Crystal  Space group  System  Theory  Remark  Result  experimental value
lonsdaleite Si  -  -  PET-OMAD-S (machine-learned potential)  -  mean lattice thermal conductivity at 300 K 92.81 W/(m K); lattice thermal conductivity across the c axis at 300 K 96.25 W/(m K); lattice thermal conductivity along the c axis at 300 K 85.93 W/(m K); mean lattice thermal conductivity at 300 K with a single isotope of each element 97.18 W/(m K)  Si (Fd-3m): thermal conductivity 145 W/(m K); Si (diamond cubic, Fd-3m): thermal conductivity 150 W/(m K) (300 K); Si (diamond, Fd-3m): thermal conductivity 148 W/(m K)
Li8SO3  Pm-3m  -  PET-MAD-S 1.6 (machine-learned potential)  -  volume 9.7 Å³ per atom  -
zincblende SnC  F-43m  -  HSE06@PBE  -  calculated band gap 1.53 eV  -
magnesium mercury sulfide (MgHgS2)  P-4m2  biaxially strained by -2% in the (001) plane  SevenNet-l3i5 (machine-learned potential)  -  energy relative to the unstrained cell 2.842 meV/atom; mean in-plane stress, positive in tension -0.924 GPa  -
stishovite (SiO2)  -  -  GW (G0W0 from PBE)  -  calculated band gap 8.17 eV  optical gap 8.75 eV (single crystal, 290 K, optical absorption threshold)
Zr2ScB6  R-3m  -  DFT (LDA)  -  bulk modulus 245 GPa  -
K2BrCl  P4/mmm  -  DFT-HSE06  doubtful: it includes the strain energy of another functional's geometry  energy of mixing from KCl and KBr in the Fm-3m structure 9.526 meV/atom  -
NbMo2CN2  P-6m2  -  DFT-r2SCAN  without LO-TO splitting  highest zone-center phonon frequency 673 cm⁻¹  -